Calculated properties

Task: estimate the BEEF-vdW result for Cu2SrO3 in Pmmn, #59 (-0.5% uniaxial strain parallel to [001]).
Answer: cell volume per atom 13.9 Å3/atom

Task: estimate the r2SCAN meta-GGA result for HfSiO4 in I41/amd.
Answer: cell volume per atom 10.8 Å3/atom
Measurements on it find a volume of 10.73 Å³/atom (diffraction).

Task: estimate the GGA-PBEsol result for Ga3BP4 in P-4m2.
Answer: cell volume per atom 17.7 Å3/atom

Task: estimate the r2SCAN meta-GGA result for In4PAsSb2 in R3m, #160 (external pressure of 1 GPa).
Answer: cell volume per atom 30.5 Å3/atom

Task: estimate the GGA-PBEsol result for GaNi2Nd2 in Immm, #71.
Answer: cell volume per atom 18.5 Å3/atom

Task: estimate the HSE06 hybrid DFT result for YbNi2Si2 in I4/mmm (-1.5% biaxial strain in the (100) plane).
Answer: cell volume per atom 14.7 Å3/atom

Task: estimate the HSE06 hybrid DFT result for NiV in P4/mmm, #123.
Answer: cell volume per atom 11.5 Å3/atom

Q: What does SevenNet-0 (machine-learned potential) give for ZnCd3Te4 in R3m?
A: The cell volume per atom is 34.6 Å3/atom.

Task: estimate the rev-vdW-DF2 result for PbYGe in Pm, #6.
Answer: cell volume per atom 25.6 Å3/atom

Q: What does GGA-PBEsol give for Pt2PdZrSc2 in C2/c, #15 (biaxial ε_∥ = +1%, (001) plane)?
A: The cell volume per atom is 18.6 Å3/atom.

Task: estimate the HISS result for Co3Si in P63/mmc, #194 (+1.2% uniaxial strain parallel to [0001]).
Answer: cell volume per atom 9.8 Å3/atom

Task: estimate the r2SCAN meta-GGA result for MoMgF6 in R-3, #148 (remark: doubtful: it relaxed to a cell whose proportions differ from the given one's by over 8%).
Answer: cell volume per atom 13.3 Å3/atom

Q: What does r2SCAN meta-GGA give for CsLiZnS2 in I-4m2?
A: The cell volume per atom is 23.1 Å3/atom.

Task: estimate the DFT-LDA result for RuNb2 in P-3m1, #164.
Answer: cell volume per atom 15.8 Å3/atom

Task: estimate the PET-OMAD-S (machine-learned potential) result for Mo5W2Nb in I4/mmm, #139.
Answer: cell volume per atom 15.7 Å3/atom

Q: What does PET-OMat-S (machine-learned potential) give for Mn2CaNAs in Cmcm, #63 (remark: not the ground state)?
A: The cell volume per atom is 14.0 Å3/atom.

Task: estimate the HSE06 hybrid DFT result for In4HgAs4S in R3m, #160.
Answer: cell volume per atom 28.1 Å3/atom

Q: What does MS2 give for W3Te4 in P63/m?
A: The cell volume per atom is 22.9 Å3/atom.

Task: estimate the MACE-MPA-0 (machine-learned potential) result for Ag2BaO2 in I41/amd, #141.
Answer: cell volume per atom 19.7 Å3/atom

Q: What does mBEEF give for AlGaO2 in R-3m, #166 (-1.2% uniaxial strain parallel to [1-100])?
A: The cell volume per atom is 10.3 Å3/atom.

Task: estimate the r2SCAN-L result for Ag2PdPt5 in Amm2.
Answer: cell volume per atom 16.1 Å3/atom

Q: What does GGA-PBEsol give for CaCuIn5 in P4/mmm?
A: The cell volume per atom is 23.0 Å3/atom.

Task: estimate the PET-OMAD-S (machine-learned potential) result for Nb3CN2 in Cm, #8.
Answer: cell volume per atom 10.9 Å3/atom

Task: estimate the r2SCAN meta-GGA result for Al2Pt2Ir in P-3m1, #164 (external pressure of 20 GPa).
Answer: cell volume per atom 13.9 Å3/atom

Task: estimate the r2SCAN meta-GGA result for Ag4S3O3 in P1, #1 (biaxial ε_∥ = +1%, (100) plane).
Answer: cell volume per atom 16.8 Å3/atom

Task: estimate the AM05 result for NiSrH6 in R-3m, #166.
Answer: cell volume per atom 9.1 Å3/atom

Q: What does GGA-PBEsol give for SiGe4C in P3m1, #156?
A: The cell volume per atom is 18.6 Å3/atom.

Q: What does r2SCAN+D4 give for CaCs2Cl4 in I4/mmm, #139?
A: The cell volume per atom is 35.4 Å3/atom.

Task: estimate the DFT-LDA result for Ca2NBr in R-3m.
Answer: cell volume per atom 19.0 Å3/atom

Task: estimate the HISS result for Ru2Mn2YLaP4 in C222, #21.
Answer: cell volume per atom 15.4 Å3/atom

Task: estimate the GGA-PBEsol result for PbPtPO6 in P312, #149.
Answer: cell volume per atom 12.5 Å3/atom

Task: estimate the HSEsol result for MgScNO in P4/mmm (at 2.5 GPa).
Answer: cell volume per atom 10.2 Å3/atom